{"formula": "Sn4Ge3Si3", "sg": "Imm2", "case": "-1.5% uniaxial strain along [001]", "xc": "PBE", "volume [Å³ per atom]": 27.3}
{"formula": "RbYCr2O6", "sg": "P4/mmm", "case": "-3.6% [100] uniaxial strain", "xc": "LDA", "magnetic moment [μB per atom]": 0.40}
{"formula": "ferroelectric orthorhombic zirconium(IV) oxide", "case": "ε_biax = +2% in the (100) plane", "xc": "PBE", "lattice constant a [Å]": 5.254, "lattice constant b [Å]": 5.204, "lattice constant c [Å]": 5.233, "density [g/cm³]": 5.721, "mean distance to the nearest neighbour [Å]": 2.098, "shortest distance from O to its first shell of neighbours [Å]": 2.069, "measured": "ZrO2 (Pca21): a = 5.26, b = 5.068, c = 5.077 Å (diffraction, on the paper's own axes); unstrained ZrO2 (phase not stated): density 6.1 g/cm³ (ceramic, approximate value)"}
{"formula": "Zn4SSe2Te", "sg": "P3m1", "xc": "Stillinger-Weber (force field)", "remark": "without LO-TO splitting", "highest zone-center phonon [cm⁻¹]": 424}
{"formula": "TaZrN2", "sg": "P3m1", "xc": "LDA", "theoretical band gap [eV]": 0.00}
{"formula": "TaVW2", "sg": "Pmmm", "xc": "PET-MAD-S 1.6 (machine-learned potential)", "remark": "without LO-TO splitting", "highest zone-center phonon [cm⁻¹]": 260}
{"formula": "Ru2CoNiAl4", "sg": "R-3m", "xc": "SevenNet-0 (machine-learned potential)", "shear modulus (Hill average) [GPa]": 49.50, "Young's modulus (Hill average) [GPa]": 137.0, "elastic constant C11 [GPa]": 275.9, "elastic constant C12 [GPa]": 162.3, "elastic constant C13 [GPa]": 149.0, "elastic constant C33 [GPa]": 299.1}
{"formula": "Ba2HfZrP4", "sg": "P4mm", "xc": "MACE-MPA-0 (machine-learned potential)", "formation energy [eV per atom]": -1.04}
{"formula": "InGaAlAs3", "sg": "Imm2", "xc": "PBE", "volume [Å³ per atom]": 25.5}
{"formula": "VTa", "sg": "Cmmm", "xc": "MACE-MPA-0 (machine-learned potential)", "remark": "without LO-TO splitting", "highest zone-center phonon [cm⁻¹]": 175}
{"formula": "Rh", "sg": "Fm-3m", "xc": "GFN1-xTB (tight binding)", "volume [Å³ per atom]": 14.2, "measured": "volume 13.75 Å³/atom (diffraction)"}
{"formula": "TaNb2N3", "sg": "R32", "xc": "PET-OMat-S (machine-learned potential)", "volume [Å³ per atom]": 11.1}
{"formula": "thallium gallium ditelluride (TlGaTe2)", "case": "nanosheet, uniaxial strain of -0.75% in the sheet plane, transverse to the shortest primitive vector", "xc": "PBEsol", "remark": "doubtful", "ionization energy [eV]": 4.67}
{"formula": "Ge2Sc2Te5", "sg": "P-3m1", "xc": "HSEsol", "theoretical band gap [eV]": 1.10}
{"formula": "Re4Se5Te3", "sg": "P3m1", "xc": "PBE+D3(BJ)", "volume [Å³ per atom]": 20.9}
{"formula": "indium(I) fluoride (InF)", "sg": "Fm-3m", "xc": "HSE06", "theoretical smallest direct gap [eV]": 1.458}
{"formula": "cubic barium metatitanate", "sg": "Pm-3m", "xc": "SevenNet-0 (machine-learned potential)", "bulk modulus [GPa]": 160, "measured": "bulk modulus 200 GPa (cubic perovskite)"}
{"formula": "TaNbN", "sg": "P4/nmm", "xc": "PBE", "remark": "without LO-TO splitting", "highest zone-center phonon [cm⁻¹]": 554}
{"formula": "CdAg", "sg": "Pm-3m", "xc": "r²SCAN", "density of states within about 0.2 eV of the Fermi level [states/eV per atom]": 0.241, "mean Fermi velocity [10⁵ m/s]": 16.16}
{"formula": "Si6GeC5", "sg": "P31m", "case": "-1.5% [11-20] uniaxial strain", "xc": "r²SCAN", "mean transverse strain [%]": 0.217}
{"formula": "MgZn3O4", "sg": "P3m1", "xc": "PBE", "formation energy [eV per atom]": -1.80}
{"formula": "Y2Ga2AlInN6", "sg": "P1", "case": "ε_biax = +1.6% in the (001) plane", "xc": "PBE", "longest distance from Ga to its first shell of neighbours [Å]": 2.072, "strain normal to the (001) plane [%]": -1.328}
{"formula": "RbScCuN2", "sg": "P-4m2", "xc": "PW91", "remark": "doubtful: it includes the strain energy of another functional's geometry", "formation energy [eV per atom]": -0.63}
{"formula": "CdHgZnSe3", "sg": "Imm2", "case": "same cell size and shape as CdHgZnS3", "xc": "PW91", "theoretical band gap [eV]": 0.50}
{"formula": "GeZrO3", "sg": "P4mm", "xc": "HSE06@PBE", "theoretical band gap [eV]": 2.39}
{"formula": "Hg5S3Te2", "sg": "R3m", "xc": "PBE", "remark": "without LO-TO splitting", "highest zone-center phonon [cm⁻¹]": 249}
{"formula": "Mg3SeTe2", "sg": "P3m1", "case": "-1% biaxial strain in the (0001) plane", "xc": "PBEsol", "static dielectric constant": 7.8}
{"formula": "Li2MgMn3O8", "sg": "R-3m", "case": "ε_biax = -0.8% in the (0001) plane", "xc": "CHGNet 0.3.0 (machine-learned potential)", "volume [Å³ per atom]": 10.2}
{"formula": "SnPbSTe", "sg": "R3m", "case": "4.5 GPa", "xc": "HSE06@PBE", "remark": "doubtful: the gap is so narrow that the bands may be crossed or inverted", "theoretical band gap [eV]": 0.02}
{"formula": "Au3In4Sn2", "sg": "P-3m1", "case": "+2.25% uniaxial strain along [0001]", "xc": "LDA", "density of states within about 0.2 eV of the Fermi level [states/eV per atom]": 0.390}
{"formula": "A15-type V3Ge", "case": "+3% [111] uniaxial strain", "xc": "r²SCAN", "density of states within about 0.2 eV of the Fermi level [states/eV per atom]": 1.323, "energy relative to the unstrained cell [meV/atom]": 5.238, "uniaxial stress, positive in tension [GPa]": 4.850}
{"formula": "MnBi2Te4", "case": "nanosheet, ε_biax = +3% in plane", "xc": "PBE", "mean distance to the nearest neighbour [Å]": 3.034, "height between the outermost atoms [Å]": 10.56, "shortest distance from Mn to its first shell of neighbours [Å]": 2.976, "longest distance from Mn to its first shell of neighbours [Å]": 2.976}